Computed values

crystal; space group; system; observed; theory; remark; result
TlBPAs; R3m; -3% biaxial strain in the (11-20) plane, other dimensions held; -; PET-OMAD-S (machine-learned potential); -; "energy relative to the unstrained structure 23.10 meV/atom; mean in-plane normal stress in the tension-positive convention -6.637 GPa"
VSnS4; Cmmm; -; -; PET-OMat-S (machine-learned potential); -; lowest zone-centre optic mode frequency (negative when imaginary) -42.84 cm^-1
W₃CrO₁₂; Pmm2, no. 25; -; -; SevenNet-l3i5 (machine-learned potential); without LO-TO splitting; ω_max(Γ) 1038 cm^-1
Al₄Bi₂AsSb; P-42m, no. 111; -; -; DFT-LDA; -; "m_h* (harmonic average over directions) 0.085 m0; polycrystalline shear modulus in the Voigt-Reuss-Hill approximation 31.35 GPa; E_Hill 79.06 GPa; C11 84.23 GPa; C12 40.85 GPa"
LuFe₂O₄; C2/m, no. 12; under biaxial strain of +1% in the (001) plane; unstrained LuFe2O4 (R-3m): volume = 12.34 Å³/atom (diffraction); MACE-MPA-0 (machine-learned potential); -; cell volume per atom 13.2 Å^3/atom
NbCrAlC; P-6m2; +1.6% biaxial strain in the (11-20) plane; -; PET-OMAD-S (machine-learned potential); -; "energy relative to the unstrained structure 6.537 meV/atom; mean in-plane normal stress in the tension-positive convention 5.039 GPa"
Bi₃Sb₃Se₄S₂; P3m1, no. 156; under an applied pressure of 1.5 GPa; -; r2SCAN+D3(BJ); -; near-Fermi-level density of states (DOS, window half-width ≈ 0.4 eV) 0.133 states/eV per atom
Pb₂FeBiO₆; P4/mmm, no. 123; -; -; PET-OMat-S (machine-learned potential); without LO-TO splitting; ω_max(Γ) 670 cm^-1
LaRh₃; R-3m, no. 166; under an applied pressure of 12 GPa; -; GGA-PBEsol; -; near-Fermi-level density of states (DOS, window half-width ≈ 0.4 eV) 0.902 states/eV per atom
BaMn₂As₂ (barium manganese arsenide); I4/mmm, no. 139; under an applied pressure of 20 GPa; -; TPSS; -; cell volume per atom 16.8 Å^3/atom
Al₂NP; R3m, no. 160; under biaxial strain of +1% in the (0001) plane; -; PET-OMat-S+D3(BJ) (machine-learned potential); without LO-TO splitting; ω_max(Γ) 645 cm^-1
LuScTa₂O₈; P2, no. 3; -; -; GGA-PBE; doubtful; m_h* (harmonic average over directions) 2.463 m0
HfTiTe₄; Pc, no. 7; -; -; GGA-PBEsol; -; cell volume per atom 26.3 Å^3/atom
CoAs₆Te₂; P-62m, no. 189; -; -; r²SCAN; -; enthalpy of formation 0.37 eV per atom
CoCdCr₄O₈; F-43m, no. 216; -; -; PET-OMat-S (machine-learned potential); not the ground state; cell volume per atom 11.5 Å^3/atom
Pt₂Ni₂SiGe₃; Pm, no. 6; -; -; RPBE; -; near-Fermi-level density of states (DOS, window half-width ≈ 0.2 eV) 0.360 states/eV per atom